First-principles data

| Formula | Space group | Method | Remark | Result | measured |
|---|---|---|---|---|---|
| LiSn2As2 | R-3m | r2SCAN meta-GGA | - | formation energy from the elements -0.3 eV per atom | - |
| hetaerolite (Mn2O4Zn) | - | r2SCANh | in its own antiferromagnetic order | magnetization M 0.0 μ_B/atom | - |
| InNaTe2 | I4/mcm | PBE0 | - | formation energy from the elements -0.7 eV per atom | - |
| B1 BrK | - | PBE+D3 | - | unit-cell parameter a 6.565 Å | a = 6.598 Å (fcc, 298 K) |
| Magnéli phase O7V4 | - | vdW-DF-cx | - | volume 10 Å^3/atom | volume 9.82 Å³/atom (diffraction) |
| Ir | - | DFT-LDA | - | modulus of elasticity in shear (isotropic) 251 GPa; Young's modulus (isotropic average) 625 GPa; isotropic Poisson's ratio 0.245; C11 673 GPa; C12 275 GPa; C13 275 GPa | shear modulus 210 GPa (fcc, 293 K), Young's modulus 517 GPa, Poisson's ratio 0.26, C11 600 GPa (single crystal, 294 K), C12 242 GPa (single crystal, 300 K) |
| MgSe4SnSr | Fdd2 | r2SCANh | - | formation energy from the elements -1.3 eV per atom | - |
| scheelite-type INaO4 | - | B3LYP | - | unit-cell parameter a 5.416 Å; c 12.226 Å | a = 5.32, c = 11.93 Å (scheelite type) |